1. vacancy-ordered double perovskite cesium hexachlorostannate, -2% biaxial strain in the (110) plane: GGA-PBE volume 33.8 Å³/atom; vs expt.: unstrained Cs2SnCl6 (Fm-3m): volume 30.78 Å³/atom (diffraction)